Zn3SeTe2 (space group P3m1), (11-20) surface, 8.4 Å film by RPBE (remark: doubtful: it includes the strain energy of another functional's geometry) -> surface energy σ 0.17 J/m2
lanthanum yttrium oxide (LaYO<sub>3</sub>) (space group P3m1, No. 156), (11-20) facet, 3.8 Å slab by HSE06@PBE -> conduction band minimum below the vacuum level 1.29 eV
ZrTiN2 (space group R-3m), (11-20) surface, 4.7 Å film by PET-OMat-S (machine-learned potential) -> surface energy σ 2.54 J/m2
LaAl<sub>2</sub>Pb<sub>2</sub> (space group P-3m1, No. 164), neutral Al vacancy (V<sub>Al</sub>), 30 atoms/cell by DFT (PBE) -> density of states N(E) averaged over approximately E<sub>F</sub> ± 0.4 eV 0.494 states/eV per atom
Ge<sub>3</sub>C (space group P-4m2, No. 115), neutral Ge vacancy (V<sub>Ge</sub>) (next to 2 C and 2 Ge), 32 atoms/cell by DFT (PBE) -> density of states N(E) averaged over approximately E<sub>F</sub> ± 0.4 eV 0.245 states/eV per atom
cubic boron nitride, (110) facet, 16.6 Å slab by DFT (PBE) -> average nearest-neighbour interatomic distance 1.545 Å, separation of the film's two opposite outermost atomic planes 15.38 Å, closest atom–atom distance 1.460 Å
NiB (space group Cmcm) by DFT (PBEsol) -> lattice constant a 2.891 Å, unit-cell parameter b 7.305 Å, unit-cell parameter c 2.970 Å, ρ<sub>calc</sub> 7.361 g cm⁻³, average nearest-neighbour interatomic distance 1.935 Å, closest atom–atom distance 1.788 Å; vs observed: a = 2.925, b = 7.396, c = 2.966 Å (diffraction, on the paper's own axes), density 7.13 g/cm³ (CrB type)
CsLi<sub>2</sub>AuS<sub>2</sub> (space group C2/m, No. 12) by DFT (PBE) (remark: doubtful) -> average distance between Au and its 2 nearest neighbours 2.343 Å
InScN<sub>2</sub> (space group Pna2<sub>1</sub>, No. 33), (010) facet, 10.6 Å slab by RPBE -> calculated direct gap E<sub>g</sub>,dir 2.010 eV
CsCl-type nickel monoaluminide, neutral interstitial H (H<sub>i</sub>), 32 atoms/cell by DFT (PBEsol) -> largest host-atom relaxation distance 0.145 Å
K4NaAgCl6 (space group Cmmm) by PBE+D3 (remark: doubtful) -> reciprocal of the direction-averaged inverse hole effective mass 1.899 mₑ
niningerite (magnesium sulfide) by DFT (PBE) -> calculated direct gap E<sub>g</sub>,dir 3.772 eV
Sb<sub>4</sub>Se<sub>5</sub>S (space group Pmn2<sub>1</sub>, No. 31), sheet, 2 monolayers by PBE+D3(BJ) -> ionization energy 5.09 eV
PtPb (space group P63/mmc), (10-10) surface, 7.5 Å film by DFT (PBE) (remark: doubtful: it includes the strain energy of another functional's geometry) -> surface energy σ 0.74 J/m2
anatase hafnium oxide, (110) facet, 5.6 Å slab by DFT (PBEsol) -> surface energy σ 1.66 J/m2
Ta2TiC3 (space group Immm), neutral Ti-on-Ta antisite, 30-atom cell, from the pure elements by DFT (PBEsol) -> E<sub>f</sub> -0.56 eV
SnBeS<sub>2</sub> (space group Cm, No. 8), sheet, 4 monolayers by PET-OMAD-S+D3(BJ) (machine-learned potential) -> cleaving energy 0.71 J/m2
GeBiSbSe<sub>4</sub> (space group R3m, No. 160), neutral Se on the Sb site (Se<sub>Sb</sub>), relative to the pure elements, supercell of 28 atoms by rev-vdW-DF2 -> E<sub>f</sub> 1.38 eV
MgZn<sub>3</sub>S<sub>3</sub>Se (space group R3m, No. 160) by DFT (PBE) -> mean atomic volume 21.7 Å³ per atom
CoNiSi<sub>2</sub>, (110) film, approximately 9 Å in thickness, {110}-oriented in the parent tetragonal frame, copper in place of the outermost cobalt by DFT (r2SCAN) -> WF 4.70 eV
MoPt<sub>2</sub>Si<sub>3</sub> (space group Pmc2<sub>1</sub>, No. 26), Ge on the Si site (Ge<sub>Si</sub>) (next to 2 Mo, 4 Pt and 2 Si), 1 of 12 replaced by MACE-MPA-0 (machine-learned potential) -> ΔE<sub>sub</sub> 0.59 eV
molybdenum digermanide (MoGe<sub>2</sub>) (space group Pnma, No. 62), (001) facet, 12.8 Å slab by DFT (PBEsol) -> WF 4.02 eV
indium(I) iodide (InI), (001) film, about 12 Å thick, with thallium in place of the outermost indium by DFT (PBE) -> calculated direct gap E<sub>g</sub>,dir 1.619 eV
gallium antimonide (GaSb), (10-10) film, about 8 Å thick, with phosphorus in place of the outermost antimony by DFT (PBE) -> ionization energy 5.30 eV
Hf<sub>2</sub>ZrCN (space group R3m, No. 160), B on the C site (B<sub>C</sub>), dopant: B, 25% by DFT (PBE) -> lattice constant a 3.298 Å, unit-cell parameter c 23.70 Å, average of the 6 shortest interatomic distances from the doping site 2.332 Å, ΔV<sub>atom</sub>/V<sub>atom</sub> 1.231 %
In<sub>3</sub>Ga<sub>5</sub>As<sub>8</sub> (space group Cm, No. 8) by DFT-LDA -> calculated bandgap 0.00 eV
Hf3Si3P8 (space group Imm2), Ta substituting for Hf (site 1 of 2), 1 in 6 by optB88-vdW -> density of states N(E) averaged over approximately E<sub>F</sub> ± 0.4 eV 0.325 states/eV per atom
AuGaAl (space group F-43m), (110) surface, 4.3 Å film by DFT (PBE) -> average nearest-neighbour interatomic distance 2.651 Å, separation of the film's two opposite outermost atomic planes 2.483 Å, closest atom–atom distance 2.615 Å
germanium selenide (GeSe), S on the Se site (S<sub>Se</sub>) in a sheet, 1 of 18 replaced by HSE06@PBE -> ionization energy 4.81 eV
Al<sub>2</sub>Ga<sub>4</sub>As<sub>3</sub>I<sub>3</sub> (space group Cm, No. 8) by PET-OMat-S (machine-learned potential) (remark: doubtful: it includes the strain energy of another functional's geometry) -> heat of formation -0.21 eV/atom
Ge<sub>2</sub>HfSi<sub>3</sub>N<sub>8</sub> (space group Pm, No. 6) by DFT (PBE) (remark: doubtful) -> reciprocal of the direction-averaged inverse hole effective mass 1.417 mₑ
MgZnSi<sub>2</sub>O<sub>6</sub> (space group C2/c, No. 15) by rigid-ion Morse (force field) -> mean atomic volume 11.1 Å³ per atom